We ran r²SCAN+SOC on a neutral missing W atom (VW) in Mo₅TaW in #107 (35-atom supercell, elemental reference states) (remark: doubtful: it includes the strain energy of another functional's geometry) and found that its formation energy E_f is 4.0 eV.
We ran rev-vdW-DF2 on Li2Mn3Te4 in Cm (remark: doubtful: it includes the strain energy of another functional's geometry) and found that its formation energy from the elements is -0.2 eV atom⁻¹.
We ran HSE12s on Zn-site Fe (FeZn) in chalcopyrite zinc germanium diarsenide in #122 (1/8 substitution) and found that its calculated largest energy gap near the Fermi level is 1.085 eV, its calculated E_LUMO − E_HOMO is 1.085 eV, its net magnetic moment of the simulation cell (spin only) is 4 μB and its maximum spin magnetic moment on a single atom is 3.642 μB. When undoped ZnGeAs2 (I-42d) is measured, the band gap is 1.15 eV.
We ran DFT-r2SCAN on a (101̄1)-cut slab of Ag₃Ga₃Mg (approximately 13 Å thick, indexed in the ordered unit cell, with Zn on the outermost Ag sites) (remark: doubtful) and found that its near-Fermi-level density of states (DOS, window half-width ≈ 0.2 eV) is 0.315 states/eV per atom.
We ran DFT-HSE06 on CN₂Nb₃ in #155 and found that its near-Fermi-level density of states (DOS, window half-width ≈ 0.4 eV) is 0.295 states/eV per atom.
When TiNi4Al5 in P4/mmm is calculated with PET-OMat-S (machine-learned potential), the softest optical mode frequency at q = 0 (negative if unstable) is 91.81 cm^-1.
We ran PET-OMat-S (machine-learned potential) on a neutral missing Ba atom (VBa) in Ba₂Hf₂O₇Sr in #139 (24-atom supercell, elemental reference states) and found that its formation energy E_f is 7.7 eV.
We ran DFT (LDA) on Al-site Ga (GaAl) (site 1 of 2) in Al₃Ni₂Y in #191 (1/18 substitution) (remark: doubtful: it includes the strain energy of another functional's geometry) and found that its substitutional energy is 0.1 eV.
We ran DFT-r2SCAN on a neutral missing N atom (Va_N) in N₂V₃ in #167 (40 atoms/cell) and found that its average outward breathing displacement of the defect's nearest neighbours is -0.015 Å and its maximum displacement of a host atom from its unrelaxed position is 0.123 Å.
When Hf substituting for La (site 3 of 3) in BaLa5Sb6 in C2/m (1 in 15) is calculated with SevenNet-0 (machine-learned potential), the substitutional energy is 1.9 eV.
We ran vdW-DF3-opt2 on neutral interstitial Te (Teᵢ) in ordered ZnSe₀.₆Te₀.₄ in #160 (40-atom supercell, elemental reference states) (remark: doubtful: it includes the strain energy of another functional's geometry) and found that its formation energy E_f is 2.8 eV.
When CN₂Zr₈ in #12 is calculated with DFT-PBEsol, the V/N is 17 Å³ per atom.
When Zn substituting for In in Zr4InN2 in Cmcm (1 in 4) is calculated with DFT-r2SCAN, the cell parameter a is 3.407 Å, the cell parameter along the b axis is 11.37 Å, the lattice constant c is 11.80 Å, the average distance from the dopant site to its 6 nearest neighbors is 2.795 Å and the atomic volume change ΔΩ/Ω0 is -1.423 %.
We ran r²SCAN+SOC on a neutral missing Pt atom (VPt) (next to 2 Al and 10 Pt) in AlPt₅ in #189 (36 atoms/cell) and found that its near-Fermi-level density of states (DOS, window half-width ≈ 0.4 eV) is 0.845 states/eV per atom.
We ran DFT-HSE06 on calcium molybdenum oxide (CaMoO₄) in #12 and found that its calculated largest energy gap near the Fermi level is 5.669 eV and its calculated E_LUMO − E_HOMO is 5.669 eV. When CaMoO4 (tetragonal scheelite, I41/a) is measured, the band gap is 3.79 eV (powder, UV-vis diffuse reflectance).
When a neutral missing Zn atom (VZn) in Al₃CrO₈Zn₂ in #166 (28 atoms/cell) is calculated with DFT-r2SCAN (remark: doubtful: the run may have ended in a false, metastable or unconverged electronic or spin state), the maximum spin magnetic moment on a single atom is 2.143 μB.
We ran DD-RSH-CAM on Cd-site Mo (MoCd) in zinc-blende cadmium monosulfide in #216 (1/16 substitution) and found that its calculated largest energy gap near the Fermi level is 2.002 eV and its calculated E_LUMO − E_HOMO is 0.589 eV. Measurements on undoped CdS (sphalerite, F-43m) find a band gap of 2.42 eV (298 K).
We ran r²SCAN+rVV10+SOC on a neutral missing N atom (VN) (site 1 of 2) in Al₂C₃N₃Zr₈ in #164 (48 atoms/cell) and found that its near-Fermi-level density of states (DOS, window half-width ≈ 0.4 eV) is 0.311 states/eV per atom.
We ran DFT-r2SCAN on a neutral Sc-on-Mg antisite in Mg2Sc3Ni3 in P63/mcm (32-atom cell, from the pure elements) and found that its formation energy E_f is -0.2 eV.
We ran SOGGA on a neutral Pt antisite on the Fe site (PtFe) in FeNi₃Pt₄ in #139 (32 atoms/cell) and found that its near-Fermi-level density of states (DOS, window half-width ≈ 0.4 eV) is 1.286 states/eV per atom, its degree of spin polarisation around EF is -31.39 %, its net magnetic moment of the simulation cell (spin only) is 23.32 μB and its maximum spin magnetic moment on a single atom is 3.123 μB.
When a neutral missing Si atom (VSi) in PtSiZr in #186 (36 atoms/cell) is calculated with DFT-PBEsol, the near-Fermi-level density of states (DOS, window half-width ≈ 0.4 eV) is 0.375 states/eV per atom.
We ran HSEsol+SOC on Au₂LiSn₃Sr₃ in #155 and found that its near-Fermi-level density of states (DOS, window half-width ≈ 0.4 eV) is 0.261 states/eV per atom.
When the (010) surface of RaN2 in C2/c (8.9 Å film) is calculated with DFT-r2SCAN, the WF is 1.4 eV.
We ran DFT-HSE06 on a Ni₂TeY₂(112̄0) slab in #187 (t_film = 6.0 Å) and found that its near-Fermi-level density of states (DOS, window half-width ≈ 0.2 eV) is 0.388 states/eV per atom.